Computed values

- MgZnCo₄S₈ (F4̄3m): DFT-r2SCAN volume 16 Å³/atom
- KTl₂PaF₈ (I4̄m2): DFT-r2SCAN volume 19 Å³/atom
- CaMg₁₄CoO₁₆ (Pmmm): r2SCAN+U volume 10 Å³/atom
- CaScGa₃ (Cmcm): DFT-r2SCAN volume 21 Å³/atom
- ScMn₆Sn₄Ge₂ (P6/mmm): DFT-r2SCAN volume 17 Å³/atom
- CeIrGe (Pnma): DFT-r2SCAN volume 20 Å³/atom; vs measured: volume = 19.52 Å³/atom (diffraction)
- KHgSbSe₃ (P2₁/m): r2SCAN+rVV10 volume 30 Å³/atom
- Remeika phase Y₃Co₄Ge₁₃: DFT-r2SCAN volume 17 Å³/atom
- KPbVCl₆ (P312): r2SCAN+U+rVV10 volume 29 Å³/atom
- LiAg5F6 (C2/m): DFT-r2SCAN volume 13 Å³/atom
- Ra₂HOAt (C2/m): r2SCAN+rVV10 volume 32 Å³/atom
- Ba₂Au₄GaSn₃ (P4̄m2): DFT-r2SCAN volume 26 Å³/atom